LiCaN (P42/mmc) was studied in DFT (r2SCAN), where its density equals 2.21 g/cm³, its energy above competing phases equals 14 meV/atom and its cohesive energy equals 3.58 eV/atom.
Within DFT (PBEsol), AgAlBe2S4 (R3m) is found to have a calculated band gap of 2.0 eV.
Within hybrid DFT (HSE06), Mg2ZnCl6 (P-31m) is found to have a calculated least direct gap of 6.27 eV.
Within DFT (r2SCAN), GaLaSe2 (R-3m) is found to have a static permittivity of 35.
Ca5MgO18Ti6 (P3) was studied in DFT (r2SCAN), where its net moment equals 0.0 μB/atom.
Within at 0 K, r²SCAN, NaP2S6Sb (P2_1) is found to have a largest clamped Pockels coefficient r of 12.80 pm/V, a clamped n³r in the best direction of 160.0 pm/V and a largest clamped n³r over the permittivity along the field of 13.51 pm/V.
AuCsMnTe2 (Cmme) was studied in r²SCAN+rVV10, where its largest atomic moment equals 4.28 μB, its magnetisation equals 0.00 T and its lead of parallel spins over the best other order equals -166 meV per magnetic atom.
Within r²SCAN+rVV10 with independent particles and HSE06's gap, at long wavelengths, CsK4LiSb2 (P6_3/mmc) is found to have a long-wave birefringence by independent particles of 0.135 and a long-wave refractive index by independent particles of 2.44.
Within r²SCAN+rVV10, Be2Cl6Mg (P-1) is found to have a volume of 20 Å³/atom.
SrCdIn (Pnma) was studied in DFT (r2SCAN), where its share of sunlight that a flat surface absorbs equals 42 %, its plasmonic quality −ε1/ε2 at 300 nm equals 0.86, its reflectance at 300 nm equals 56 % and its transmittance of daylight through a film 10 nm thick equals 27 %.
Cs2PdAs2 (Cmcm) was studied in r²SCAN+rVV10, where its net moment equals 0.0 μB/atom.
AsSTh (P4/nmm) was studied in anisotropic Eliashberg theory in PBEsol, where its superconducting temperature by anisotropic Eliashberg theory equals 0.4 K.
Within DFT (r2SCAN), BeIrSi (P4/nmm) is found to have a density of 10.40 g/cm³, a cohesive energy of 5.65 eV/atom and a states at Fermi level of 0.312 per eV per atom.
AgInSiTe4 (Cmcm) was studied in r²SCAN+rVV10, where its energy of formation equals -0.1 eV/atom.
rock salt FNa was studied in r²SCAN+rVV10, where its volume equals 12 Å³/atom. Experimentally, FNa (Fm-3m) has a volume of 12.44 Å³/atom (303 K, diffraction).
Be17Ti2 (R-3m) was studied in DFT (r2SCAN), where its net moment equals 0.0 μB/atom.